According to PBE+U, Ca4Al6WO16 (I-43m) has a cell volume per atom of 15.7 Å^3/atom. In experiments on Ca4Al6WO16 (I-43m), the volume is 14.85 Å³/atom (diffraction).
According to vdW-DF-cx, Al3Pt2 (No. 164) has a cell volume per atom of 16.0 Å^3/atom.